Simulation summary

[r2SCAN meta-GGA] Mo2Nb3 (I4/mmm): phonon-induced electrical resistivity parallel to the basal plane at 300 K = 5.926 μΩ cm, e-ph resistivity at 300 K (I ∥ c) = 8.365 μΩ cm, electron-phonon coupling strength λ = 0.340, electronic MFP λ_e (T = 300 K) = 11.30 nm [experiment: Nb0.6Mo0.4 (alloy, Im-3m): electron–phonon coupling constant = 0.399 (by McMillan's formula, McMillan formula)]